First-principles data

formula	symmetry	system	theory	remark	V/N [Å³/atom]	expt.
orthorhombic Zr₃PdPt₂Zn₃In₃	Imm2	at 20 GPa	r²SCAN	-	15.9	-
Pb2IrRhN2	Pmmm	-	LDA	-	17.9	-
orthorhombic RbKNaTiOF₅	Imm2	-	r2SCAN+D3(BJ)	-	14.5	-
hexagonal ordered Cd₀.₅Zn₀.₅O	P6₃/mmc	-	MS2	-	15.2	-
hexagonal BaLaZn₄	P6/mmm	-	r²SCAN	-	25.4	-
Mn2C	I4/mcm	-	HSE06	doubtful: it relaxed to a cell whose proportions differ from the given one's by over 8%	11.1	-
Ti2AuB2	Cmmm	-	PET-OMAD-S (machine-learned potential)	-	11.5	-
trigonal ZrSi₂C₃	P3m1	-	PET-OMAD-S (machine-learned potential)	-	12.2	-
monoclinic ordered Ga₀.₂₅Al₀.₇₅As	Pm	-	LDA	-	22.3	-
tetragonal AgCuHgGeSe₄	I-4	+0.5% isotropic strain within the (100) plane	PET-MAD-S 1.6+D3(BJ) (machine-learned potential)	-	24.5	-
tetragonal CdAgPt₂In₂	P-4m2	-	r²SCAN	-	21.3	-
trigonal Ga₂BP₃	P3m1	-2.25% isotropic strain within the (0001) plane	PBEsol	-	16.5	-
monoclinic Hg₆Se₅S	C2	-	MACE-MPA-0+D3(BJ) (machine-learned potential)	-	25.9	-
rhombohedral ordered Ge₀.₅Si₀.₅C	R3m	at 20 GPa	PET-OMat-S (machine-learned potential)	-	10.7	-
titanium dioxide(B)	-	uniaxial [010] strain of +1%	PBEsol	-	11.9	unstrained TiO2 (P42/mnm): volume = 10.41 Å³/atom (diffraction)
Mo2WAl	Fm-3m	-	HSE06	-	15.2	-